First-principles data

Calculations on baddeleyite-type TiO2 with r²SCAN+rVV10 yield a volume per atom of 9.6 Å^3/atom. As measured, TiO2 (P21/c) has a volume of 8.68 Å³/atom (diffraction). Calculations on WSnSe4 (space group P3m1) with r²SCAN+rVV10 yield a volume per atom of 23.7 Å^3/atom. With PBEsol, we obtain for NdAuPb (space group P-3m1) a volume per atom of 26.8 Å^3/atom. With MACE-MPA-0 (machine-learned potential), we obtain for ZrTa2WN4 (space group Cmmm) (under 3 GPa pressure) (remark: doubtful: it relaxed to a cell whose proportions differ from the given one's by over 8%) a volume per atom of 10.9 Å^3/atom.